First-principles data

* Sr<sub>2</sub>InTaO<sub>6</sub> (C2/m, monoclinic): DFT-PBEsol (remark: without LO-TO splitting) top zone-centre optical mode 806 cm-1
* TaS<sub>2</sub> (tantalum disulphide) (R-3m, rhombohedral): rev-vdW-DF2 (remark: without LO-TO splitting) top zone-centre optical mode 376 cm-1; vs lab value: TaS2 (2H, P63/mmc): highest zone-centre phonon 404 cm⁻¹ (single crystal, 300 K, Raman spectroscopy)
* SrAl4O7 (C2/c), +1% uniaxial strain along [010]: DFT-PBEsol (remark: without LO-TO splitting) top zone-centre optical mode 928 cm-1
* CsNaCdSe2 (I-4m2): DFT-PBEsol (remark: without LO-TO splitting) top zone-centre optical mode 240 cm-1
* NaIn<sub>3</sub>P<sub>2</sub>Te<sub>2</sub> (P-4m2, tetragonal), on the lattice of NaIn3P2Se2: DFT-r2SCAN (remark: without LO-TO splitting) top zone-centre optical mode 342 cm-1
* ordered KSe<sub>0.5</sub>S<sub>0.5</sub> (P6<sub>3</sub>mc, hexagonal), +4.5% biaxial strain in the (0001) plane, other dimensions held: DFT-PBEsol (remark: without LO-TO splitting) top zone-centre optical mode 354 cm-1
* Ni<sub>2</sub>NbPO<sub>7</sub> (Cm, monoclinic): MACE-MPA-0 (machine-learned potential) (remark: not the ground state; without LO-TO splitting) top zone-centre optical mode 1034 cm-1
* CdLuNO (Pmma, orthorhombic): DFT-PBEsol (remark: without LO-TO splitting) top zone-centre optical mode 529 cm-1
* 1T-tantalum(IV) selenide, +0.8% uniaxial strain along [11-20]: HSE06+D3(BJ) (remark: without LO-TO splitting) top zone-centre optical mode 287 cm-1
* Cd3ZnSTe3 (R3m), +3% biaxial strain in the (11-20) plane, other dimensions held: DFT-PBEsol (remark: without LO-TO splitting) top zone-centre optical mode 245 cm-1
* ordered AlAs<sub>0.625</sub>Sb<sub>0.375</sub> (R3m, rhombohedral): DFT-PBEsol (remark: without LO-TO splitting) top zone-centre optical mode 373 cm-1
* 4H-metallic silver (P6<sub>3</sub>/mmc, hexagonal), +2.4% uniaxial strain along [11-20]: EAM (force field) (remark: without LO-TO splitting) top zone-centre optical mode 171 cm-1
* CdZn<sub>2</sub>Se<sub>3</sub> (P3m1, trigonal), at 1.5 GPa: Stillinger-Weber (force field) (remark: without LO-TO splitting) top zone-centre optical mode 333 cm-1
* MgCd<sub>2</sub>S<sub>3</sub> (P-3m1, trigonal), -0.5% biaxial strain in the (0001) plane: DFT-r2SCAN (remark: without LO-TO splitting) top zone-centre optical mode 327 cm-1
* AsS2 (C2): PET-OMat-S+D3(BJ) (machine-learned potential) (remark: without LO-TO splitting) top zone-centre optical mode 485 cm-1
* ordered W<sub>0.5</sub>Mo<sub>0.5</sub> (Cmme, orthorhombic): DFT-PBEsol (remark: without LO-TO splitting) top zone-centre optical mode 257 cm-1
* SrSeF<sub>6</sub> (C2/m, monoclinic): DFT-HSE06 (remark: without LO-TO splitting) top zone-centre optical mode 593 cm-1
* AlN (aluminium nitride) (F-43m, cubic), -3% uniaxial strain along [110], other dimensions held: DFT-r2SCAN (remark: without LO-TO splitting) top zone-centre optical mode 698 cm-1; vs lab value: AlN (F-43m): highest zone-centre phonon 646 cm⁻¹ (film, infrared spectroscopic ellipsometry)
* ordered Mg<sub>0.5</sub>Zn<sub>0.5</sub>S<sub>0.5</sub>Se<sub>0.5</sub> (R3m, rhombohedral), +3% biaxial strain in the (10-10) plane, other dimensions held: DFT-r2SCAN (remark: without LO-TO splitting) top zone-centre optical mode 358 cm-1
* Ba<sub>2</sub>CuZn (R3m, rhombohedral): DFT-HSE06 (remark: without LO-TO splitting) top zone-centre optical mode 135 cm-1
* ordered Ge<sub>0.625</sub>Si<sub>0.375</sub> (R3m, rhombohedral), +1.2% uniaxial strain along [11-20]: PET-OMAD-S (machine-learned potential) (remark: without LO-TO splitting) top zone-centre optical mode 394 cm-1
* Bi<sub>3</sub>S<sub>3</sub>O<sub>2</sub> (I4/mmm, tetragonal): r2SCAN+D3(BJ) (remark: without LO-TO splitting) top zone-centre optical mode 531 cm-1
* ordered ZnSn<sub>0.75</sub>Ge<sub>0.25</sub>N<sub>2</sub> (P1, triclinic): DFT-PBEsol (remark: without LO-TO splitting) top zone-centre optical mode 685 cm-1
* ZrTa<sub>2</sub>Nb<sub>2</sub> (C2/m, monoclinic): DFT-HSE06 (remark: without LO-TO splitting) top zone-centre optical mode 158 cm-1